## Hf₃Zr₂SSe₉ [Cm, monoclinic]
rVV10 results
remark: doubtful
electron effective mass: 0.51 electron masses

## Ag₅CuSn₂ [Fmm2, orthorhombic], neutral silver vacancy (VAg) (site 2 of 5), 32-atom simulation cell
r2SCAN results
mean outward shift of the defect site's first shell of neighbours: -0.032 Å
largest shift of a host atom: 0.100 Å

## SrRu₂O₆ [P3̄1m, trigonal], (112̄0) face, t_film = 10.5 Å
HSE06 results
remark: doubtful: the k-points may have missed a band edge, or a crossing of bands
computed band gap: 0.21 eV
experiment: bulk SrRu2O6 (P-31m): band gap 0.4 eV (single crystal, 10 K, Ru L3 RIXS)

## MgCuInTe3 [Cm], Cd substituting for In, 1 in 6
PBEsol results
computed widest gap near the Fermi level: 0.539 eV
computed gap between filled and empty levels: 0.000 eV

## AuCrTe₂ [R3̄m, rhombohedral], (112̄0) face, t_film = 7.9 Å
r2SCAN+rVV10 results
remark: doubtful: it includes the strain energy of another functional's geometry
surface energy: 0.57 J/m²

## La2Ni4P3 [I-4m2], neutral P vacancy (6-fold site), 36-atom cell
r2SCAN results
mean outward shift of the defect site's first shell of neighbours: 0.064 Å
largest shift of a host atom: 0.426 Å

## CsTlZn2Sb2 [P-3m1], (11-20) surface, 11.3 Å film
vdW-DF3-opt1 results
electron affinity: 3.23 eV

## chalcopyrite zinc tin nitride, (110) face, t_film = 6.7 Å
HSE12 results
electron affinity: 4.33 eV

## K4AgCl5 [I4]
PET-MAD-S 1.6 (machine-learned potential) results
bulk modulus: 21 GPa

## MnFeNiGa [F4̄3m, cubic], (110) face, t_film = 4.0 Å
PBEsol+SOC results
magnetic moment: 1.60 μB per atom

## La₂Ir₂Cu [Immm, orthorhombic], (100) face, t_film = 6.4 Å
HSE06 results
remark: doubtful
density of states within about 0.2 eV of the Fermi level: 0.598 states/eV per atom

## Zr₄TiZn [P4/mmm, tetragonal], (110) face, t_film = 8.7 Å
LDA results
work function: 3.44 eV

## AmOCl [P4/nmm], (100) surface, 3.9 Å film
PBEsol results
surface energy: 0.43 J/m²

## RbBeI₃ [C2/m, monoclinic], (001) face, t_film = 6.0 Å
r2SCAN results
electron affinity: 1.24 eV

## Fe₃Co₂PtNi₆ [Pmm2, orthorhombic], neutral iron-on-platinum antisite defect (FePt), 48-atom cell, chemical potentials of the pure elements
SevenNet-0 (machine-learned potential) results
formation energy: 0.22 eV

## KNa₂P [Pmmn, orthorhombic]
evGW0@r2SCAN results
computed band gap: 1.09 eV